## Heusler Cu₂TiAl
RPBE results
lattice constant a: 6.090 Å
measured: a = 6.024 Å